formula; symmetry; case; theory; remark; result; expt.
Mn2OSe; I-42d; -; r2SCAN meta-GGA; "not the ground state; doubtful: the gap is so narrow that the bands may be inverted"; hole mass (harmonic mean over directions) 0.204 m_e; -
GaCo2Ta; Fm-3m; -2.4% biaxial strain in the (001) plane; HSE06 hybrid DFT; -; "density of states within about 0.2 eV of the Fermi level 0.166 states/eV per atom; spin polarisation near the Fermi level 56.83 %; largest spin moment on one atom 1.328 μB; energy relative to the unstrained cell 13.76 meV/atom; mean in-plane stress, positive in tension -7.182 GPa"; -
Co6MgP4; P-6m2; -; DFT-LDA; -; density of states within about 0.4 eV of the Fermi level 0.554 states/eV per atom; -
Zn3BeO4; I-42m; -; GGA-PBEsol; -; volume 10.3 Å³ per atom; -
AuZr2Hf; P4/mmm; -; HSE06 hybrid DFT; without LO-TO splitting; highest zone-center phonon frequency 170 cm⁻¹; -
PtTaSi; Pnma; -; r2SCAN meta-GGA; -; elastic Debye temperature 317.8 K; Debye temperature = 318 K (polycrystal, calorimetric, low-temperature specific heat)
AlCo2Si2; P-3m1; -; optPBE-vdW; -; lowest optical phonon at the zone centre (negative if imaginary) 194.1 cm⁻¹; -
AlVO3; R-3; -; PBEsol+DMFT; -; "largest lasting moment of a d shell in the paramagnet 1.923 μB; largest instantaneous moment of a d shell 2.146 μB"; -
PbPdF6; R-3; -1% biaxial strain in the (0001) plane; r2SCAN meta-GGA; -; "energy relative to the unstrained cell 0.271 meV/atom; mean in-plane stress, positive in tension -0.288 GPa"; -
Au2AgCsSe2; C2/m; -; GGA-PBEsol; -; calculated band gap 1.33 eV; -
Ga6Ir2CeLa; Amm2; -; r2SCAN meta-GGA; -; "density 9.239 g/cm³; mean distance to the nearest neighbour 2.597 Å; lattice constant a 6.071 Å; lattice constant b 6.074 Å; lattice constant c 10.55 Å; mean distance from La to its 16 nearest neighbours 3.342 Å"; -
Ta3AlC2; P63/mmc; at 8 GPa; r2SCAN meta-GGA; without LO-TO splitting; highest zone-center phonon frequency 726 cm⁻¹; -
NiZrSi; P63mc; -; HSE06 hybrid DFT; -; "density of states within about 0.2 eV of the Fermi level 0.194 states/eV per atom; shear modulus (Hill average) 103.0 GPa; Young's modulus (Hill average) 256.2 GPa; elastic constant C11 302.8 GPa; elastic constant C12 107.3 GPa; elastic constant C13 106.4 GPa"; -
Ga2AlSb2As; Imm2; -; r2SCAN meta-GGA; doubtful; mean electron effective mass 0.21 electron masses; -
iridium diboride (IrB2); Pmmn; -; GGA-PBEsol; -; formation energy -0.12 eV per atom; -
Pt3Nb; P63/mmc; -; MACE-MPA-0 (machine-learned potential); -; lowest optical phonon at the zone centre (negative if imaginary) 68.99 cm⁻¹; -